DFT results

Crystal	Space group	Case	Method	Remark	Magnetic moment [Bohr magnetons per atom]	measured
Pt9FeW2	No. 123	-	PBEsol	-	0.21	-
Al5CoRh4	No. 123	-	LDA	-	0.00	-
full-Heusler GaCo2Fe	-	pressure: 6 GPa	HSE06	-	1.32	GaCo2Fe (Fm-3m) at ambient pressure: saturation moment per atom = 1.292 μB
Co5RhMo2	No. 38	-	HSE06	-	0.93	-
NiPdMn	No. 12	pressure: 7.5 GPa	r²SCAN	-	1.62	-
Bi2PdU	No. 129	-	HSE12s	-	0.00	-
SmCsO2	No. 166	-	HSE06	-	1.25	-
FeRu2LaO6	No. 146	-	PBEsol	-	0.30	-
RuFeIr6	P4/mmm	-	PBEsol	-	0.00	-
InGaFe	No. 47	keeping the FeGaAl lattice	PBEsol	-	0.00	-
GaCo3Mn2S8	No. 166	-	HSE06	not the ground state	0.71	-
C10H8Cl2CuI2N2	No. 2	+1% uniaxial deformation along [100]	HSE06+D3(BJ)	-	0.04	-